Simulation summary

formula	symmetry	system	method	remark	result	experiment
MgAu4Zn2Al	R-3m	(10-10) surface, 3.9 Å film	DFT-HSE06	doubtful: it includes the strain energy of another functional's geometry	γ_surf 0.96 J m-2	-
Zn2Mg3Sr4(110)	C2/m	17.0 Å film	DFT-HSE06	-	computed electronic band gap 0.00 eV	-
Sn2CuAs3	Cc	silicon-on-arsenic substitution (Si_As) (site 2 of 3), 1 in 18	DFT (LDA)	doubtful: it includes the strain energy of another functional's geometry	substitution energy 0.52 eV	-
TiPd14Sn	P4/mmm	neutral Pd vacancy (site 4 of 5), 32-atom cell, from the pure elements	SevenNet-0 (machine-learned potential)	-	energy of formation 0.77 eV	-
NaIn2BiI6	R3	neutral I vacancy (site 1 of 2), 30-atom cell, from the pure elements	DFT-r2SCAN	-	energy of formation 2.06 eV	-
Ru2Si	-	(010) film, about 8 Å thick, with W for the outermost Ru	DFT-r2SCAN	-	density of states N(E) averaged over approximately E_F ± 0.2 eV 0.731 states/eV per atom	-
VNi2Zn	P4/mmm	-	DFT-HSE06	-	computed electronic band gap 0.00 eV	-
Au5Ti3(110)	P4/mmm	7.2 Å film	DFT-HSE06	-	density of states N(E) averaged over approximately E_F ± 0.2 eV 0.356 states/eV per atom; spin polarization ratio near the Fermi energy -1.37 %; largest local magnetic moment (spin contribution) 1.348 μ_B	-
chromium disilicide	Fddd	-	PBEsol+DMFT	-	computed electronic band gap 0.00 eV	CrSi2 (hexagonal C40, P6222): band gap = 0.4 eV (quoted from earlier experiments)
fluorite-type Sn2Pt(110)	-	4.6 Å film	DFT (LDA)	-	computed electronic band gap 0.00 eV	-
ordered MoS1.5Te0.5	C2/m	sheet, 1 layer	DFT (LDA)	-	harmonic average of the effective mass of holes over crystal directions 4.029 mₑ	-
IrRu2Sc3	P-3m1	-	DFT-PBEsol	-	elastic constant C33 251.6 GPa; elastic constant C44 80.93 GPa; Poisson's ratio (Voigt–Reuss–Hill average) 0.310; longitudinal sound speed in the polycrystalline material 5.349 km/s; polycrystalline transverse sound velocity 2.804 km/s; elastic Debye temperature θ_D 371.1 K	-